Computed values

* zinc-blende mercury telluride: revPBE+D3 zone-centre transverse optical phonon frequency 112 cm^-1 [lab value: zone-centre TO phonon = 14.63 meV (zinc blende, 290 K, neutron scattering)]
* B5BaKO9 in #14: vdW-DF3-opt2 volume per atom 12 Å³/atom [lab value: volume = 12.29 Å³/atom (296 K, diffraction)]
* perovskite O3TiY: HSE06+D3 unit cell dimension a 5.674 Å, lattice constant b 7.503 Å, c-axis length 5.259 Å [lab value: a = 5.689, b = 7.609, c = 5.335 Å (293 K, diffraction, on the paper's own axes)]
* AsCeRh in #62: optB86b-vdW unit cell dimension a 7.443 Å, lattice constant b 4.362 Å, c-axis length 7.302 Å [lab value: a = 7.535, b = 4.308, c = 7.365 Å (on the paper's own axes)]
* NaAsSe2 in Pbca: HSEsol heat of formation -0.6 eV per atom
* cubic perovskite CsCaCl3 in Pm-3m: r2SCAN+D4 volume per atom 31 Å³/atom
* NaH in Fm-3m: LDA volume per atom 13 Å³/atom [lab value: volume = 14.53 Å³/atom (diffraction)]
* Re4Si7 in #8: vdW-DF-cx heat of formation -0.4 eV per atom